{"compound": "SiGe", "space_group": "P3m1", "system": "at 1.5 GPa", "observed": "Si0.5Ge0.5 (diamond-type random alloy, Fd-3m): highest zone-centre phonon 490 cm⁻¹ (film, 300 K, Raman scattering)", "method": "B3LYP", "remark": "without LO-TO splitting", "top optical phonon [cm-1]": 417}
{"compound": "trigonal ZrPtSSe₃", "space_group": "P3m1, no. 156", "method": "rVV10", "remark": "without LO-TO splitting", "top optical phonon [cm-1]": 293}
{"compound": "orthorhombic Ta₂Al₃Sn", "space_group": "Fmmm, no. 69", "method": "PET-MAD-S 1.6 (machine-learned potential)", "remark": "without LO-TO splitting", "top optical phonon [cm-1]": 330}
{"compound": "CuInTe2", "space_group": "R3m", "method": "PBEsol", "remark": "without LO-TO splitting", "top optical phonon [cm-1]": 189}
{"compound": "cubic BaNbO₃", "system": "under 5 GPa", "method": "r2SCAN", "remark": "without LO-TO splitting", "top optical phonon [cm-1]": 560}
{"compound": "rhombohedral CsKLiP", "space_group": "R3m, no. 160", "method": "PBEsol", "remark": "without LO-TO splitting", "top optical phonon [cm-1]": 296}
{"compound": "CuPt-ordered InSb₀.₅As₀.₅", "method": "PBEsol", "remark": "without LO-TO splitting", "top optical phonon [cm-1]": 203}
{"compound": "hexagonal KInO₂", "space_group": "P6₃/mmc, no. 194", "system": "+2% (112̄0) biaxial strain, out-of-plane dimension fixed", "method": "r2SCAN+D4", "remark": "without LO-TO splitting", "top optical phonon [cm-1]": 500}
{"compound": "YTi2N3", "space_group": "P-3m1", "system": "on the lattice of YHf2N3", "method": "PBEsol", "remark": "without LO-TO splitting", "top optical phonon [cm-1]": 469}
{"compound": "rhombohedral CuSiAsTe", "space_group": "R3m, no. 160", "method": "PBEsol", "remark": "without LO-TO splitting", "top optical phonon [cm-1]": 355}
{"compound": "tetragonal Y₃Ni₂Au", "space_group": "P4/mmm, no. 123", "method": "HSE06", "remark": "without LO-TO splitting", "top optical phonon [cm-1]": 183}
{"compound": "antifluorite K₂O", "method": "r2SCAN", "remark": "without LO-TO splitting", "top optical phonon [cm-1]": 217}